Computed values

Q: What does TPSS give for Cd2HgZnS4 (P3m1) (+0.8% biaxial strain in the (0001) plane)?
A: The calculated band-gap energy is 0.82 eV.

Task: estimate the GGA-PBEsol result for Nb$_{2}$S$_{5}$ (#139) (at 6 gigapascals).
Answer: calculated band-gap energy 0.00 eV

Task: estimate the HSE06@PBE result for Zn4S3Se (P3m1) (+1.5% biaxial strain in the (11-20) plane).
Answer: calculated band-gap energy 2.50 eV

Q: What does HSE give for TaBiO$_{4}$ (#60)?
A: The calculated band-gap energy is 4.09 eV.
When TaBiO4 (P-1) is measured, the band gap is 2.77 eV (powder, UV-visible diffuse reflectance).